crystal, symmetry, system, theory, bulk modulus [GPa], measured
tetragonal Hg2Pd, P4/mmm, -, DFT-PBEsol, 88, -
orthorhombic BeHf, Cmmm, -, PET-OMAD-S (machine-learned potential), 128, -
trigonal Cd2SrSb2, P-3m1, -, DFT-PBEsol, 42, -
Li2O, Fm-3m, -, DFT-PBEsol, 84, "bulk modulus 75 GPa (antifluorite (alpha), powder XRD under pressure)"
low-temperature Ir2LaSi2, -, -, PET-OMAD-S (machine-learned potential), 154, -
ZrNbC2, P-3m1, -, DFT-PBEsol, 247, -
fcc iridium, -, at 4 GPa, PET-OMAD-S (machine-learned potential), 409, "Ir (fcc, Fm-3m) at ambient pressure: bulk modulus 341 GPa (powder, 300 K, XRD in diamond-anvil cell)"
trigonal Mg2BaSb2, P-3m1, -, DFT-PBEsol, 40, -